Task: estimate the rVV10 result for Au₅HBr₄ (I4/mmm) (remark: without LO-TO splitting).
Answer: highest zone-center phonon 153 cm-1

Q: What does PET-OMat-S (machine-learned potential) give for Ga₃Al₅N₃As₅ (Cm) (remark: without LO-TO splitting)?
A: The highest zone-center phonon is 663 cm-1.

Q: What does PBEsol give for diamond-cubic Ge (Fd-3m) (remark: without LO-TO splitting)?
A: The highest zone-center phonon is 285 cm-1.
Experimentally, it has a highest zone-centre phonon of 301 cm⁻¹ (Raman spectroscopy).

Q: What does PET-MAD-S 1.6 (machine-learned potential) give for NbV₂Si₆ (C2/m) (remark: without LO-TO splitting)?
A: The highest zone-center phonon is 414 cm-1.

Task: estimate the r2SCAN result for GaAlAsSb (P3m1) (remark: without LO-TO splitting).
Answer: highest zone-center phonon 325 cm-1

Q: What does MACE-MPA-0 (machine-learned potential) give for InGaSe₃ (R3c) (remark: without LO-TO splitting)?
A: The highest zone-center phonon is 206 cm-1.

Task: estimate the PET-OMAD-S (machine-learned potential) result for GaAl₂As₃ (Cc) (remark: without LO-TO splitting).
Answer: highest zone-center phonon 349 cm-1

Q: What does vdW-DF-cx give for LuCu₂Li (Fm-3m) (remark: without LO-TO splitting)?
A: The highest zone-center phonon is 376 cm-1.

Q: What does PW91 give for B2 MgAg (Pm-3m) (remark: without LO-TO splitting)?
A: The highest zone-center phonon is 281 cm-1.

Q: What does rev-vdW-DF2 give for CdI2-type HfSe₂ (ε_biax = -4.5% in the (0001) plane, all other strains zero) (remark: without LO-TO splitting)?
A: The highest zone-center phonon is 236 cm-1.

Q: What does PET-MAD-S 1.6 (machine-learned potential) give for HfTaN₂ (P4/nmm) (remark: without LO-TO splitting)?
A: The highest zone-center phonon is 571 cm-1.

Q: What does PBEsol give for tetragonal SrTiO₃ (remark: without LO-TO splitting)?
A: The highest zone-center phonon is 819 cm-1.
In the lab, SrTiO3 (cubic perovskite, Pm-3m) shows a highest zone-centre phonon of 546 cm⁻¹ (earlier experimental reports).

Task: estimate the r2SCAN result for ordered PbS₀.₂₅Se₀.₇₅ (P-6m2) (remark: without LO-TO splitting).
Answer: highest zone-center phonon 177 cm-1

Task: estimate the SevenNet-0 (machine-learned potential) result for Cs₃FeF₆ (Fm-3m) (remark: without LO-TO splitting).
Answer: highest zone-center phonon 484 cm-1

Task: estimate the LDA result for WMoS₂Te₂ (P-6m2) (remark: without LO-TO splitting).
Answer: highest zone-center phonon 439 cm-1

Q: What does SevenNet-l3i5 (machine-learned potential) give for GeSb₂Se₂Te₂ (R-3m) (remark: without LO-TO splitting)?
A: The highest zone-center phonon is 178 cm-1.